Computed values

r²SCAN+rVV10 run on r-BN (space group R3m), (11-20) surface, atoms: as cut finished: IE (semilocal DFT) = 6.96 eV, CBM depth below vacuum (semi-local functional) = 2.30 eV [measured: BN (cubic, F-43m): electron affinity = -0.3 eV]
PET-MAD corrected by r²SCAN, by classical dynamics run on Bi2ClF5 (space group Immm, No. 71) (remark: an upper limit) finished: log₁₀ of the MD-simulated 800 K F self-diffusivity D* (defect-free lattice, DFT-corrected machine-learning potential, may be an upper limit) = -7.25 cm²/s, log₁₀ σ_F (ionic, 800 K, perfect crystal, value or upper limit) = -2.32 log₁₀ of S/cm
DFT-HSE06 run on seligmannite (CuPbAsS3) finished: theoretical bandgap = 1.70 eV [measured: band gap = 1.33 eV (295 K)]
DFT-r2SCAN run on Tl2Zr2C (space group P-3m1, No. 164), (0001) face finished: surface energy γ = 0.66 J/m2
DFT-r2SCAN run on ordered NdGa0.5Al0.5O3 (space group P2_1/c, No. 14), neutral vacant O site (Va_{O}), O-rich finished: energy of formation = 6.06 eV
DFT-r2SCAN run on spinel cadmium gallate finished: net magnetization = 0.00 μB/atom
DFT-PBE run on lanthanum (space group P6/mmm, No. 191) finished: atomic volume = 37.0 Å^3/atom [measured: La (Fm-3m): volume = 37.30 Å³/atom (diffraction)]
DFT-r2SCAN run on La2IrSi3 (space group P6/mmm) finished: ρ = 7.06 g/cm^3, E_hull (compound itself excluded from the hull) = -48 meV per atom, cohesive energy = 5.82 eV/atom, DOS at E_F = 0.33 per eV per atom
DFT-r2SCAN run on α-WB (space group I41/amd), (001) surface finished: work function = 4.56 eV
DD-r²SCANH run on Na2S2O3 (space group Cmc21) finished: theoretical bandgap = 7.20 eV
DFT-r2SCAN run on Al2Cu7Ca3 (space group R-3m, No. 166), interstitial H (H_{i}) finished: single-atom hydrogen binding energy in the host = 0.16 eV, volume occupied by a single inserted H atom = 3.3 Å^3, total magnetic moment of the cell with one extra H atom relative to the pristine cell = 0.00 μ_B
PBEsol barriers and modes in the five-frequency model run on Sb dissolved in Ag at 415°C under −0.5 GPa (remark: positive pressure is hydrostatic tension) finished: decimal logarithm of the solute diffusion coefficient in square centimetres per second = -13.68
PET-MAD, by classical dynamics run on cubic perovskite strontium germanate, element: O, temperature: 1200, vacancies: 2 finished: log10 of the O tracer diffusion coefficient (or its upper bound) at 1200 K with 2% O vacancies, from MD with a universal interatomic potential = -6.29 cm²/s, log10 partial ionic conductivity of oxygen at 1200 K with 2% of O sites unoccupied (MD with a universal ML force field, value or upper bound) = -0.70 S/cm, activation energy for O diffusion with 2% O vacancies from MD with a universal potential = 0.67 eV
DFT-r2SCAN run on Mo8ZnSb (space group P4mm) finished: ΔH_f = 0.07 eV/atom
VASP (PBE, rigid bands) run on H|Si2|H at +0.5% strain with 7×10¹² holes per cm² finished: bandgap Stark shift = -6 meV, voltage on the gate = -0.868 V, capacitive equivalent oxide thickness (CET) = 1.76 nm
DFT-r2SCAN run on Cs3PtH5 (space group P4/mbm) finished: theoretical direct band gap = 3.03 eV
DFT-r2SCAN run on Si: silicon with 1 B added and 3 Si removed, structure 35802d finished: energy relative to the initial configuration = -2.49 eV
r²SCAN+rVV10 run on HgTlAsS3 (space group Cmce, No. 64) finished: atomic volume = 25.1 Å^3/atom [measured: volume = 25.02 Å³/atom (diffraction)]
r²SCAN+rVV10 run on sulvanite-type copper tantalum telluride, (1 1 0) face finished: IE (semilocal DFT) = 4.59 eV, CBM depth below vacuum (semi-local functional) = 3.34 eV
VASP (PBEsol) run on WSe2, doped with 10^19.5 cm⁻³ Nb, grown at 1100 °C with anion share 0.85 (remark: in holes, at the solubility limit) finished: log10 of the doping limit in cm⁻³ = 21.11
HSE with spin-orbit coupling, exact exchange interpolated by composition run on Ga4AsSb3 under +1.8% strain finished: energy of the lowest X or L valley above the Γ valley = -0.152 eV
DFT-PBEsol run on GaZnNd (space group P6_3mc, No. 186) finished: atomic volume = 21.0 Å^3/atom
DFT-PBE run on ordered Hg0.75Cd0.25Te (space group P-43m, No. 215) finished: net magnetization = 0.00 μB/atom
DFT-HSE06 run on GaAg9Te2S4 (space group P2_13, No. 198) finished: theoretical direct band gap = 1.05 eV